With PBE, we obtain for ScPO4 [I-4] an a of 5.721 Å and a lattice parameter c of 8.093 Å.
With PET-MAD-S 1.6 (machine-learned potential), we obtain for VZrP [Pnma, #62] a volume of 15.4 A^3/atom. In experiments on it, the volume is 15.39 Å³/atom (diffraction).
Calculations on V_Hf^0 in HfSrSb2 [R-3m, #166] (28-atom supercell) with r2SCAN+rVV10 yield a density of states N(E) averaged over approximately E_F ± 0.4 eV of 0.384 states/eV per atom.
Calculations on CuCs3S [P6_3/mmc, #194] with PBEsol yield a highest Γ-point phonon frequency of the simulation cell of 221.6 cm⁻¹ and a hole conductivity effective mass (directional harmonic mean) of 3.010 m_0.